crystal, symmetry, system, functional, remark, result, lab value
2H delafossite silver aluminate, -, -, PBEsol, without LO-TO splitting, highest phonon wavenumber at q = 0 (without LO–TO splitting) 782 cm^-1, "AgAlO2 (3-layer polytype, R-3m): highest zone-centre phonon 711 cm⁻¹ (powder, Raman)"
SrZnAsF, #129, -, PBE+D4, -, average volume per atom 19.2 Å³ per atom, -
NbW2, I4/mmm, +1.6% biaxial strain in the (001) plane, PBE, -, lattice parameter a 3.267 angstrom; c 9.570 angstrom; calculated density 14.98 g cm⁻³; mean NN distance 2.790 angstrom; minimum first-shell distance around W 2.773 angstrom; first-shell W bond distance (max.) 2.824 angstrom, -
Rb₃As₅O₉, #157, -, MACE-MPA-0 (machine-learned potential), -, average volume per atom 22.3 Å³ per atom, -
graphite (carbon), #194, "under biaxial strain of +3% in the (0001) plane, other dimensions fixed", HSE03, -, calculated E_gap 0.00 eV, "unstrained C (graphite, P63/mmc): band gap 0.0 eV (0 K)"
ordered Na₀.₅Li₀.₅Ta₀.₅Nb₀.₅O₃, #146, -, PW91, doubtful: it includes the strain energy of another functional's geometry, formation energy from the elements -2.70 eV/atom, -
SrCo₄O₇ (strontium cobalt oxide), #15, -, r2SCAN, -, total magnetic moment per atom 0.00 μB/atom, -
TiTaO₄ (titanium tantalum oxide), #166, -, CHGNet 0.3.0 (machine-learned potential), -, modulus of rigidity (Hill average) 80.25 GPa; aggregate Young's modulus Y (VRH) 217.8 GPa; elastic stiffness coefficient c11 351.4 GPa; elastic stiffness coefficient c12 167.3 GPa; elastic stiffness coefficient c13 227.8 GPa; elastic stiffness coefficient c33 350.8 GPa, -
FeCl₂ (ferrous chloride), #12, "uniaxial ε_[010] = +1.5%, ε_⊥ = 0", rev-vdW-DF2, not the ground state, mean NN distance 2.458 angstrom; minimum first-shell distance around Cl 2.458 angstrom; first-shell Cl bond distance (max.) 2.462 angstrom, -
Sc₂FeO₃S, #187, moments aligned ferromagnetically, MS2, -, density of states within about 0.4 eV of the Fermi energy 0.059 states/eV per atom; degree of spin polarisation around E_F -10.13 %; maximum spin magnetic moment on a single atom 3.601 μB, -
simple cubic bismuth, #221, -, PBEsol, doubtful, Fermi velocity averaged over the Fermi surface 16.54 10⁵ m/s, -
NbRuSb half-Heusler, -, -, PBE, -, calculated density 8.846 g cm⁻³; mean NN distance 2.680 angstrom; lattice parameter a 6.189 angstrom; average distance from the Ru site to its 8 nearest neighbors 2.680 angstrom, a = 6.137 Å (experimental value quoted from Evers et al.)